Simulation summary

When Cu2ZnGeS4 (I-42m) is measured, the Debye temperature is 340 K (polycrystal, from elastic constants, from ultrasonic pulse-echo speeds of sound). r²SCAN gives kesterite Cu2ZnGeS4 (I-4) a frequency of the highest phonon mode of 389 cm^-1, a highest LO phonon frequency at Γ of 387 cm^-1, a mean phonon frequency of 213 cm^-1, a Debye temperature from the mean lattice vibrational frequency of 408 K, a width of the widest forbidden frequency range between phonon bands of 58 cm^-1 and a ZPE of 39.5 meV/atom.